Calculated properties

compound	space group	system	experiment	method	result
InHg7S6Cl5	#2	-	volume 25.02 Å³/atom (293 K, diffraction)	rVV10	volume per atom 26.2 A^3/atom
half-Heusler NiYSb	-	-	a = 6.312 Å (diffraction)	rVV10	unit-cell parameter a 6.410 Å
tetragonal scheelite bismuth orthovanadate	-	on the r2SCAN structure	BiVO4 (phase not stated): refractive index 2.45 (at 670 nm, mean index)	r²SCAN with independent particles and HSE06's gap, at long wavelengths	refractive index 2.47; linear birefringence 0.155
PtGd	#62	-	net moment 3.35 μB/atom (at 4.2 K, from the spontaneous magnetisation)	HSEsol	net magnetization 3.58 Bohr magnetons per atom
thiospinel zinc thiochromite	-	-	-	r²SCANh	ΔEf -1.14 eV/atom
NbCsB2O6	#31	-	-	r2SCAN	ΔEf -2.72 eV/atom
rock salt scandium mononitride	#225	-	formation enthalpy -284.5 kJ/mol, or -1.474 eV/atom (single crystal, 298 K)	r²SCAN+rVV10	ΔEf -2.26 eV/atom
Rb2In2Te6O16	#2	-	-	PBE0	theoretical smallest valence-to-conduction band separation at the same k-point 5.21 eV